Formula, Symmetry, Theory, Remark, Electronic thermal conductivity by Wiedemann Franz at 300 K [W/(m K)], Bulk over shear modulus, Longitudinal sound speed [km/s], Transverse sound speed [km/s], Mean sound speed [km/s], Debye temperature [K], Minimum lattice thermal conductivity [W/(m K)], experiment
SrNiSi3, I4mm, r2SCAN meta-GGA, "metallic, and in good metals electrons carry most of the heat", 37, 1.55, 6.34, 3.74, 4.14, 479, 1.2, "Debye temperature = 458 K (polycrystal, calorimetric, low-temperature heat capacity)"